r²SCAN gives Ta₂VC₂ (#166) a magnetic moment of 0.0 μ_B/atom.

r2SCAN+U gives SrCoO₂ (#63) a ΔEf of -2.2 eV/atom.

r2SCAN+U gives double perovskite CaMnTi₂O₆ (#105) a calculated direct band gap of 1.99 eV.

r²SCAN gives Li₂CoOSe (#26) an average volume per atom of 12 Å3/atom.

PBE gives ScNb₃O₆ (#148) a magnetic moment of 0.0 μ_B/atom.

r²SCAN predicts that KC₂N₃ (#38) has an average volume per atom of 22 Å3/atom. Experimentally, KC2N3 (P21/c) has a volume of 17.37 Å³/atom (diffraction).

r²SCAN gives Y2Rh3PtSi4 (Ibam) a ΔEf of -1.2 eV/atom.

r2SCAN+U gives Tl₃MnCl₅ (#193) a ΔEf of -1.3 eV/atom.

r²SCAN gives NaClO2 (C2/c) an average volume per atom of 15 Å3/atom.

r²SCAN gives KZn2Sb2 (P-3m1) a magnetic moment of 0.0 μ_B/atom.

G0W0@r2SCAN predicts that In₂Si₂O₇ (#12) (start: r²SCAN) has a lowest direct QP gap from one-shot GW starting from r2SCAN of 5.72 eV and an energy of the minimum direct gap above Eg in r²SCAN-based G₀W₀ of 0.06 eV.

r2SCAN+U predicts that Cr5F13 (P21/m) has a magnetic moment of 0.0 μ_B/atom.

LDA against the same mixture gives CsGeF₃ (#160) (compare: mixture) an E(compound) − E(competing-phase mixture) in DFT-LDA of 77 meV per atom.

r2SCAN+rVV10 gives Mn₂SnS₄ (#65) a calculated direct band gap of 0.94 eV.

r2SCAN+D4 predicts that ZrP₂S₆ (#84) has a mass density of 2.67 g/cc and a ΔE vs. competing phases of -15 meV per atom.

r2SCAN+rVV10 gives LiCu₂As₂ (#139) a magnetic moment of 0.0 μ_B/atom.

r²SCAN gives SrRu₃B₂ (#191) (no spin) a mass density of 8.42 g/cc, an atomisation energy per atom of 5.70 eV/atom and a DOS(EF) of 0.91 per eV per atom.

r²SCAN gives BaPtSi (#198) a bulk modulus B of 81 GPa.

r²SCAN gives Mg₂AlTaO₆ (#146) a mass density of 5.74 g/cc, a ΔE vs. competing phases of 34 meV per atom and an atomisation energy per atom of 6.33 eV/atom.

r²SCAN gives Rb₂CaCuF₆ (#123) an average volume per atom of 16 Å3/atom.

r2SCAN+rVV10 gives Ca₄BiBr₅ (#65) a magnetic moment of 0.0 μ_B/atom.

PBE predicts that CaCdSn (#62) has a ΔEf of -0.5 eV/atom.

r²SCAN predicts that CsBaBi (#189) has a calculated bandgap of 0.6 eV.

r2SCAN+rVV10 gives Ag5SbS4 (Cmc21) a magnetic moment of 0.0 μ_B/atom.

PBE predicts that SmTeI (#59) has a ΔEf of -1.4 eV/atom.

r2SCAN+U gives MnCrO₂(OH)₂ (#7) a magnetic moment of 0.9 μ_B/atom.

r²SCAN gives OsTe2 (Pa-3) a modulus of elasticity in shear of 98 GPa and an elastic modulus of 238 GPa.

r²SCAN gives LaMnPt (Pnma) a mass density of 9.68 g/cc, a ΔE vs. competing phases of 34 meV per atom, an atomisation energy per atom of 5.09 eV/atom and a DOS(EF) of 0.73 per eV per atom.

r²SCAN gives ordered Cs₀.₅Li₀.₅OsO₃ (#194) a magnetic polarization (J = μ_0M) from r2SCAN of 0.00 T.

HSE06 predicts that ordered Hf₀.₅Ti₀.₅O₂ (#115) has an average volume per atom of 10 Å3/atom.

HSE06 gives double perovskite La₂MgPtO₆ a calculated direct band gap of 3.90 eV.

r2SCAN+U gives CaMn3Al4O12 (Im-3) a bulk modulus B of 219 GPa.